crystal	space group	case	functional	result	lab value
alpha-Mg3Sb2	-	-	HSE06	computed band gap 0.6 eV	band gap = 0.8 eV
witherite (BaCO3)	Pnma	-	PBE+D3	length of lattice vector a 6.433 Å; unit cell dimension b 5.334 Å; unit cell dimension c 8.922 Å	a = 6.428, b = 5.316, c = 8.892 Å (diffraction, on the paper's own axes)
D023 Al3Hf	#139	-	BEEF-vdW, with its ensemble's spread	formation energy per atom -0.4 eV atom⁻¹	formation enthalpy = -148 kJ/mol, or -0.3835 eV/atom (powder, 300 K, high-temperature direct drop calorimetry)
scheelite-type MoSrO4	#88	-	HSE06	length of lattice vector a 5.421 Å; unit cell dimension c 12.056 Å	a = 5.371, c = 11.964 Å (tetragonal)
Fe2GeO4	Fd-3m	-	optB86b-vdW	average volume per atom 11 Å3/atom	volume = 10.63 Å³/atom (diffraction)
rock-salt AgCl	Fm-3m	-	BEEF-vdW	C33 46.5 GPa; C44 6.3 GPa; C66 6.3 GPa	C44 = 6.2 GPa (295 K)
Ca10Ge16B6O51	Pba2	-	vdW-DF-cx	formation energy per atom -2.4 eV atom⁻¹	-
Nd2Zr2O7	Fd-3m	-	BEEF-vdW	average volume per atom 14 Å3/atom	volume = 13.86 Å³/atom (diffraction)
CrVO4-type VInO4	-	-	HSE06+D3, Reuss's bound, as under hydrostatic pressure	compression modulus 84 GPa	bulk modulus = 69 GPa (CrVO4-type)
MnP-type PdGe	Pnma	-	r2SCANh	average volume per atom 16 Å3/atom	volume = 15.75 Å³/atom (diffraction)
orthorhombic Ga4Bi2O9	#55	-	PBEsol	C33 204 GPa; C44 62.1 GPa; C66 70.9 GPa	-
BaLa2In2Se7	Pbam	-	PBE+D3	formation energy per atom -1.5 eV atom⁻¹	-
LuNi	Pnma	-	HSE06+D3	formation energy per atom -0.5 eV atom⁻¹	formation enthalpy = -95 kJ/mol (give or take 0.023, by high-temperature direct synthesis calorimetry)
trigonal AlCaLiF6	#163	-	r2SCAN	C33 112 GPa; C44 53.7 GPa; C66 39.2 GPa	-
pyrite-type MnSe2	#205	on the r2SCAN structure	G0W0@r2SCAN+U	computed direct band gap 2.00 eV	-
monoclinic Sn5Cu6	#15	-	r2SCAN0	compression modulus 95 GPa	bulk modulus = 84.4 GPa (ultrasonic pulse-echo)